Al1 As1 P1 Sc1(100) (#31), 6.1 Å film; PBEsol; surface energy 0.77 J/m2
Co2 Pt1 Si6(001) (#71), 22.8 Å film; PBEsol; density of states within about 0.2 eV of the Fermi level 0.337 states/eV per atom
Pb4Se3Te (C2/m), (100) surface, 21.4 Å film; PBEsol; electron affinity 4.65 eV
B1 C1 Cu1 Ru1(010) (#38), 3.5 Å film; PBEsol; surface energy 1.96 J/m2
Cu2ZnSnS4 (I-4), Ga substituting for Zn, 1 in 4; PBEsol+D3(BJ) (remark: doubtful: it includes the strain energy of another functional's geometry); substitution energy 0.43 eV
SnSiO4 (Cmmm), neutral Si vacancy, 24-atom cell; PBE; net spin moment of the cell 3.981 μB; largest spin moment on one atom 0.477 μB
3R-molybdenum(IV) telluride, isolated sheet, 3 layers; rVV10 (remark: doubtful); ionization energy 4.94 eV; vs experiment: MoTe2 (P63/mmc): ionisation energy 4.9 eV ((0001) face, photoemission)
Cd2MgZn7Te10 (Pm); SevenNet-l3i5 (machine-learned potential); formation energy -0.51 eV/atom
C2 F1 Sc3(11-20) (#164), 6.6 Å film; HSE06; electron affinity 2.11 eV
Al5 Ga1 P6 (#8), point defect Vac_P^× (site 5 of 6), 36-atom cell; PBEsol; calculated widest gap near the Fermi level 0.949 eV; calculated gap between filled and empty levels 0.000 eV
diantimony triselenide (Sb2Se3) (#62), isolated sheet, 2 layers; LDA; electron affinity 4.46 eV; vs experiment: Sb2Se3 (Pnma): electron affinity 4.15 eV
magnesium zirconium trioxide (MgZrO3) (#148); PBE; elastic constant C44 64.55 GPa; highest zone-centre vibration of the computed cell 638.5 cm⁻¹; Poisson's ratio (Hill average) 0.290; longitudinal speed of sound in a polycrystal 7.206 km/s; transverse speed of sound in a polycrystal 3.918 km/s; elastic Debye temperature 570.5 K
Si4 Ta1 W1(100) (#65), 9.2 Å film; PBEsol (remark: doubtful: it includes the strain energy of another functional's geometry); surface energy 2.49 J/m2
bismuth sulphide (Bi2S3) (#166), isolated sheet, 3 layers; HSE06@PBE; calculated smallest direct gap 1.355 eV; vs experiment: Bi2S3 (Pnma): smallest direct gap 1.7 eV (electrodeposited film)
Al1 Ga1 Ir1 Ru1 (#99); PBEsol; lattice constant a 2.991 Å; lattice constant c 5.999 Å; density 12.06 g/cm³; mean distance to the nearest neighbour 2.575 Å; shortest distance between two atoms 2.559 Å
K1 S2 Y1(11-20) (#166), 8.1 Å film; PBE; ionization energy 4.71 eV
rock-salt lutetium monobismuthide, point defect Hf_Lu, 25% Hf; r2SCAN; density of states within about 0.4 eV of the Fermi level 0.295 states/eV per atom
bct carbon(101) (#139), 4.3 Å film, hydrogen-capped; PBE; calculated band gap 2.63 eV; vs experiment: bulk C (diamond, Fd-3m): band gap 5.5 eV
Cu3 Ga1 In2 S3 Se3 (#157); PBEsol; density 5.234 g/cm³; mean distance to the nearest neighbour 2.353 Å; lattice constant a 6.839 Å; lattice constant c 6.446 Å; mean distance from In to its 4 nearest neighbours 2.576 Å; mean distance from Ga to its 4 nearest neighbours 2.369 Å
D023 ZrAl3 (I4/mmm), (100) surface, 4.0 Å film; PBEsol; surface energy 1.87 J/m2
C1 Ge1 Si1 Sn1 (#156); PBEsol (remark: doubtful: it includes the strain energy of another functional's geometry); formation energy 0.39 eV/atom
ordered PtSe1.25Te0.75 (#156); PBE+D3(BJ); lattice constant a 3.887 Å; lattice constant c 19.51 Å
ordered BiTe0.5Se0.5 (#166); PBEsol; lowest optical phonon at the zone centre (negative if imaginary) 62.98 cm⁻¹
Pd1 Sc1 Zn1 (#63); PBEsol; formation energy -0.72 eV/atom